- CuInBr₄ (space group C2/m), ε_biax = -1.2% in the (100) plane: LDA volume 24.5 Å3/atom
- ScIn₃AlN₅ (space group Imm2), ε_biax = +1% in the (001) plane: HSE06 volume 14.2 Å3/atom
- Ta₂TiSi₃C₆ (space group P3m1), ε_biax = +1% in the (112̄0) plane: HSE06 volume 12.2 Å3/atom
- NiAs-type magnesium telluride (space group P6₃/mmc), uniaxially strained by +1% along [11̄00]: SCAN0 volume 25.9 Å3/atom; vs experiment: unstrained MgTe (P63mc): volume 32.42 Å³/atom (diffraction)
- PbMgSn2Te4 (space group Cmmm): LDA volume 30.0 Å3/atom
- Ir₄NiCu (space group P3m1): TM (remark: doubtful: the cell isn't fully relaxed) volume 13.3 Å3/atom
- SrAg₂Sn₃ (space group P6/mmm): PBEsol volume 25.6 Å3/atom
- CsRb₂ReO₄ (space group P4̄2₁m): SevenNet-0 (machine-learned potential) volume 24.2 Å3/atom